DFT results

Within GFN1-xTB (tight binding), zinc-blende SiGe (F-43m) is found to have a volume per atom of 23.1 Å³/atom.
CuAu-ordered GaInSb2 (P-4m2, tetragonal) was studied in r2SCAN, where its volume per atom equals 32.0 Å³/atom.
Sr2HfTiO6 (Amm2) (+2% biaxial strain in the (001) plane) was studied in PBEsol, where its ΔE vs. the undeformed cell equals 9.752 meV per atom and its average in-plane normal stress (+ tensile, − compressive) equals 6.099 GPa.
Pd6ZrGe3Si3 (P-6m2, hexagonal) was studied in PBE, where its heat of formation equals -0.38 eV atom⁻¹.
Cd2InVO6 (C2/m) was studied in PBEsol (remark: without LO-TO splitting), where its highest Γ-point phonon frequency equals 730 cm^-1.
Measurements on TiO2 (P42/mnm) find a volume of 10.41 Å³/atom (diffraction). TiO2 (P42/nmc) was studied in rigid-ion Morse (force field) (remark: doubtful: it relaxed to a cell whose proportions differ from the given one's by over 8%), where its volume per atom equals 11.5 Å³/atom.
silver copper indium sulfide (AgCuIn2S4) (I-4, tetragonal) was studied in PBE+D3, where its heat of formation equals -0.58 eV atom⁻¹.
Sc2InGaSe6 (R3) was studied in PBEsol, where its volume per atom equals 23.6 Å³/atom.